First-principles data

With DFT (PBEsol), we obtain for the w-BN (11-20) surface (P6_3mc) (thickness t = 6.4 Å) a calculated lowest direct band-gap energy E_dir of 3.965 eV. Experiment gives BN (hexagonal (h-BN), P63/mmc) a smallest direct gap of 6.45 eV (film, doped, 300 K, photocurrent excitation spectroscopy). With CHGNet 0.3.0 (machine-learned potential), we obtain for Ga2AlAs3 (P3m1) a volume per atom of 23.7 Å³/atom. Calculations on the NbTiGe2 (010) surface (Cmmm) (thickness t = 9.5 Å) with DFT (PBEsol) yield an E_vac − E_F of 3.87 eV. Calculations on V2Te3 (R-3) with revPBE (remark: doubtful: it includes the strain energy of another functional's geometry) yield an enthalpy of formation of -0.34 eV atom⁻¹. With HSE06@PBE, we obtain for the α-cristobalite SiO2 (001) surface (P4_32_12) (thickness t = 8.8 Å) an electron affinity (EA) of 3.92 eV. Experimentally, SiO2 (amorphous) has an electron affinity of 0.9 eV (300 K, approximate). With DFT (LDA), we obtain for the diamond-cubic Ge (001) surface (8.5 Å slab, dangling bonds saturated with H) an electron affinity (EA) of 3.19 eV. Calculations on the TaNbP2 (11-20) surface (P-6m2) (thickness t = 4.9 Å) with DFT (PBEsol) yield a specific surface energy of 2.62 J m-2. Calculations on a neutral Co-on-B antisite (site 2 of 2) in FeCoB2 (Pmn21) (32-atom cell, from the pure elements) with DFT (PBE) yield an energy of formation of 3.25 eV. Calculations on MgTa2O6 (Pmn21) with HSE06@PBE yield a calculated energy gap of 5.06 eV. As measured, MgTa2O6 (P42/mnm) has an optical gap of 4.28 eV (at an unstated temperature, from the absorption edge in transmission, on a single crystal). Calculations on a neutral V vacancy in YVO4 (I41/amd) (36-atom cell, from the pure elements) with LAK (remark: doubtful: it includes the strain energy of another functional's geometry) yield an energy of formation of 13.41 eV. Calculations on the fcc Rh (111) surface (thickness t = 6.5 Å) with PBE+SOC yield an average DOS within approximately ±0.2 eV of the Fermi level of 1.659 states/eV per atom. With r²SCANh, we obtain for In2Te3 (Cm) a calculated energy gap of 1.05 eV. In experiments on In2Te3 (F-43m), the band gap is 1.0 eV (298 K). With PBEsol+D3(BJ), we obtain for SrCO3 (Pnma) (remark: doubtful: it relaxed to a cell whose proportions differ from the given one's by over 8%) a volume per atom of 13.6 Å³/atom. Measurements on it find a volume of 12.95 Å³/atom (diffraction). Calculations on a (11-20) film of PdAu (t_film ≈ 7 Å, surface ∥ parent {110}_cubic, outermost Pd → Ag) with DFT (PBE) yield an E_vac − E_F of 4.79 eV. With DFT (LDA), we obtain for MoVS3Se (P3m1) an average DOS within approximately ±0.4 eV of the Fermi level of 0.404 states/eV per atom, a spin polarisation in the vicinity of the Fermi level of -9.03 % and a largest single-site spin moment (m_max) of 0.389 Bohr magnetons. Calculations on ZnSnBr6 (R3) with DFT (LDA) (remark: doubtful) yield a m_h* (harmonic average over directions) of 1.132 mₑ. Calculations on In3GaScAlN6 (Cm) with DFT (PBEsol) yield an average electron effective mass of 0.18 mₑ. With DFT (LDA), we obtain for a neutral beryllium antisite on the silver site in BeAgGaS3 (P-1) (36-site supercell, all Δμ = 0 relative to the elemental phases) an energy of formation of -0.55 eV. Calculations on the (11-20) surface of InGaZnO4 (R3m) (5.0 Å film) with DFT (PBEsol) yield a specific surface energy of 1.23 J m-2. Calculations on Co2PtNi3Si6 (Pm) with SevenNet-l3i5 (machine-learned potential) yield an enthalpy of formation of -0.48 eV atom⁻¹. With DFT (PBE), we obtain for a (110) film of MgO (approximately 7 Å thick, with Ni on the outermost Mg sites) a magnetic moment per atom of 0.40 μ_B/atom. Calculations on the neutral sulfur vacancy in Mo4SSe4Te3 (P3m1) (48-site supercell, all Δμ = 0 relative to the elemental phases) with DFT (LDA) (remark: doubtful: it includes the strain energy of another functional's geometry) yield an energy of formation of 3.90 eV. Calculations on the (010) surface of PdNiGeSi (Pmn21) (16.6 Å film) with DFT (PBE) yield an average DOS within approximately ±0.2 eV of the Fermi level of 0.390 states/eV per atom. With DFT (PBE), we obtain for the ZrGeO4 (100) surface (Cmmm) (thickness t = 6.5 Å) an electron affinity (EA) of 6.06 eV.